First-principles data

Compound  Symmetry  Case  Functional  Remark  Result  measured
Sb2OS2  Pnma  -  HSE06 hybrid DFT  -  computed band gap E_g 2.42 eV  -
GdRu2AlC  Cmcm  -  r2SCAN meta-GGA  -  D_calc 8.37 g/cm3; cohesion energy 6.02 eV atom⁻¹; Fermi-level density of states 0.80 per eV per atom  -
stannite Cu2MnSnS4  I-42m  -  r2SCAN meta-GGA  -  largest atomic magnetic moment 4.15 Bohr magnetons; volume magnetization μ_0M 0.00 T; min(E_non-FM) − E_FM -11 meV per magnetic atom  ordered moment 4.28 μB (single crystal, for Mn, 2 K, single-crystal neutron diffraction), saturation moment per atom 0.5875 μB (in a saturating field, 1.4 K, vibrating-sample magnetometry)
MgZr6I12  R-3  -  r2SCAN+D3  -  V/N 33.0 Å^3/atom  -
Ge9As2Te9  Cm  -  HSE06 hybrid DFT  -  computed E_g^dir 0.36 eV  -
La2Lu2Ni3O9  C2/m  -  r2SCAN meta-GGA  -  D_calc 7.93 g/cm3; cohesion energy 6.18 eV atom⁻¹  -
KCuSe  P4/nmm  -  r2SCAN meta-GGA  -  D_calc 4.41 g/cm3; energy relative to competing phases 95 meV per atom; cohesion energy 3.15 eV atom⁻¹  -
Nd4O4BrCl3  P4mm  -  GGA-PBE  -  D_calc 5.87 g/cm3; energy relative to competing phases 10 meV per atom  -
La3Al2I2  C2/m  -  GGA-PBE  -  E_form -0.87 eV atom⁻¹  -
BiSn2S2Br3  Cmcm  -  r2SCAN+rVV10  -  total magnetic moment per atom 0.00 μB/atom  -
PdCl3  C2/c  gap: HSE06, wavelength: 589, thickness: 500  r2SCAN+rVV10 with independent particles and HSE06's gap  -  spread of the absorption onset energy E_onset between polarisations 0.11 eV; α(589 nm) 69.83 per μm; theoretical maximum solar cell efficiency for a film 500 nm thick 27.5 %; electronic contribution to the relative permittivity at the independent-particle level 12.53  -
NaBe4As3  P4/mmm  -  GGA-PBE  -  E_form -0.20 eV atom⁻¹  -
La3OsIr2Ga3  P-62m  -  r2SCAN meta-GGA  -  bulk modulus K 91 GPa  -
LiNb3O6  Immm  -  r2SCAN+D4  -  D_calc 5.47 g/cm3; energy relative to competing phases 25 meV per atom; Fermi-level density of states 0.08 per eV per atom  -
Mg2(OH)4·7H2O  P2  -  r2SCAN+rVV10  -  total magnetic moment per atom 0.00 μB/atom  -
MgMoAl4  F-43m  -  r2SCAN meta-GGA  -  V/N 15.8 Å^3/atom  -
Zr2BrCl3  R3m  -  HSEsol  -  total magnetic moment per atom 0.00 μB/atom  -
Mn2Fe3VO8  R-3m  -  r2SCAN+U  -  V/N 11.1 Å^3/atom  -
SOF4  Imm2  -  r2SCAN+rVV10  -  V/N 13.3 Å^3/atom  -
AgCuF4  P21/c  -  r2SCAN meta-GGA  -  D_calc 5.52 g/cm3; energy relative to competing phases 15 meV per atom; cohesion energy 3.29 eV atom⁻¹  -
TlTaF6  Fm-3m  -  r2SCAN meta-GGA  -  total magnetic moment per atom 0.00 μB/atom  -
Na2Ti2Sb2O  I4/mmm  -  GGA-PBE  -  V/N 20.7 Å^3/atom  volume 20.40 Å³/atom (diffraction)
Cs9Mn5F24  I4/mmm  -  r2SCAN+U  the magnetic order is undecided  largest atomic magnetic moment 3.38 Bohr magnetons; volume magnetization μ_0M 0.06 T; min(E_non-FM) − E_FM -10 meV per magnetic atom  -
RbSrCl3  Pnma  -  G0W0@r2SCAN (with r2SCAN's spin-orbit coupling added)  -  computed direct QP gap (G₀W₀+SOC) 8.26 eV; computed energy difference between the lowest direct and fundamental quasiparticle gaps (G₀W₀ including spin–orbit coupling) 0.00 eV  -
alpha-HgS  -  -  HSE06 hybrid DFT  -  computed band gap E_g 2.35 eV  band gap 2.0 eV
LiCuSe  P63mc  -  GGA-PBE  -  D_calc 5.17 g/cm3; energy relative to competing phases 45 meV per atom; cohesion energy 3.23 eV atom⁻¹  -
NaReO4  I41/a  -  r2SCAN meta-GGA  -  shear elastic modulus 16 GPa; Young's modulus 41 GPa  -
UIrSi  Pnma  -  GGA-PBE  -  largest atomic magnetic moment 1.04 Bohr magnetons; volume magnetization μ_0M 0.00 T; Fermi-level spin polarization magnitude 0.0 %; min(E_non-FM) − E_FM -7 meV per magnetic atom  -
Cs2NaInH6  Fm-3m  -  r2SCANh  -  computed band gap E_g 2.34 eV  -
Rh5Ga2As  Pbam  -  r2SCAN meta-GGA  -  E_form -0.55 eV atom⁻¹  -
K2CaSnO4  C2/m  -  G0W0 with the Bethe-Salpeter equation (from r2SCAN)  -  computed optical bandgap at the G0W0/BSE level 4.18 eV; G0W0-BSE energy of the first direct exciton 4.18 eV; computed electron–hole binding energy counted in the optical gap E_opt 0.51 eV  -
Rb2PtI6  P4/mnc  -  r2SCAN+rVV10  -  V/N 38.5 Å^3/atom  Rb2PtI6 (Fm-3m): volume 39.20 Å³/atom (diffraction)